First-principles data

compound & symmetry & system & method & remark & cell volume per atom [A^3/atom] & measured \\
\hline
NbW & Cmmm, #65 & - & SCAN & - & 16.5 & - \\
Sb2Te3 & Pnma & - & PBE+D3(BJ) & - & 31.6 & Sb2Te3 (R-3m): volume = 31.97 Å³/atom (302 K, diffraction) \\
fluorite O2Zr & - & 6 GPa & GGA-PBEsol & - & 10.6 & O2Zr (Fm-3m) at ambient pressure: volume = 10.99 Å³/atom (diffraction) \\
AlN2Sc & P4/mmm, #123 & - & r²SCAN & - & 10.1 & - \\
CePtSi2 & Cmcm, #63 & +0.5% biaxial strain parallel to (100) & GGA-PBE & - & 19.1 & unstrained CePtSi2 (Cmcm): volume = 18.99 Å³/atom (diffraction) \\
N6Nb2Ta3V & P-6, #174 & uniaxially strained by +0.5% along [0001] & PET-OMAD-S (machine-learned potential) & - & 10.9 & - \\
CuAu-I AlAs2Ga & - & -1.5% biaxial strain parallel to (110) & GGA-PBEsol & - & 22.4 & - \\
CaF2-type CoSi2 & - & -0.75% biaxial strain parallel to (110) & PET-MAD-S 1.6 (machine-learned potential) & - & 12.4 & unstrained CoSi2 (Fm-3m): volume = 12.87 Å³/atom (diffraction) \\
Hg2SeTe & P3m1, #156 & - & SevenNet-l3i5 (machine-learned potential) & - & 34.1 & - \\
SiZr & Cmmm, #65 & relaxed from Cmmm & MACE-MPA-0 (machine-learned potential) & - & 18.2 & SiZr (Cmcm): volume = 17.49 Å³/atom (diffraction) \\
B2 PdMn & Pm-3m & +3% biaxial strain in the (110) plane & GGA-PBEsol & - & 14.6 & unstrained PdMn (Pm-3m): volume = 15.63 Å³/atom (diffraction) \\
SSb2SeTe & R3m, #160 & - & PET-MAD-S 1.6+D3(BJ) (machine-learned potential) & - & 27.9 & - \\
IrMo3Pt2Si3 & P3m1, #156 & - & PET-OMat-S (machine-learned potential) & - & 17.1 & - \\
Al2CuNi & P2/m, #10 & - & EAM (force field) & doubtful: it relaxed to a cell whose proportions differ from the given one's by over 8% & 14.2 & - \\
Sb2O3 & Fd-3m & -0.5% biaxial strain in the (001) plane & rev-vdW-DF2 & - & 17.0 & unstrained Sb2O3 (Fd-3m): volume = 17.10 Å³/atom (diffraction) \\
Bi3Ga4InP2 & R3m, #160 & - & GGA-PBEsol & - & 27.9 & - \\
Ni2SiO4 & Fd-3m & -1.2% biaxial strain in the (111) plane & MACE-MPA-0 (machine-learned potential) & - & 9.5 & unstrained Ni2SiO4 (Fd-3m): volume = 9.30 Å³/atom (293 K, diffraction) \\
OTi & P63/mmc, #194 & - & WC & - & 9.5 & OTi (Fm-3m): volume = 9.89 Å³/atom (diffraction) \\
AlIn2O6Sc & Cm, #8 & uniaxially strained by -0.5% along [100] & GGA-PBE & - & 13.1 & - \\
K3Nb2O9Ta & Cmmm, #65 & +1.6% biaxial strain parallel to (001) & GGA-PBEsol & - & 13.0 & - \\
GeSbScTe4 & R3m, #160 & +1.6% biaxial strain parallel to (0001) & LDA & - & 29.1 & - \\
Ba2H3NO6 & P-62m, #189 & - & PBE+D3 & - & 13.3 & volume = 13.09 Å³/atom (150 K, diffraction) \\
AlInN2 & R-3m, #166 & - & SCAN & - & 10.4 & - \\
AlC2TiV2 & P63/mmc, #194 & - & GGA-PBE & - & 11.5 & - \\